gamma-S: calculated and measured properties

Volume
- calculated, r²SCAN+rVV10: 25.48 Å³/atom
- calculated, HSE06+D3: 24.9 Å³/atom
- expt.: 26.34 Å³/atom (diffraction)
- expt.: 26.21 Å³/atom (diffraction)
- expt.: 25.72 Å³/atom (diffraction)

Density
- calculated, HSE06+D3: 2.14 g/cm³
- calculated, r²SCAN+rVV10: 2.09 g/cm³
- expt.: 2.02 g/cm³ (rosickyite (γ), calculated from cell, X-ray cell)
- expt.: 2.05 g/cm³ (gamma, monoclinic, given as specific gravity)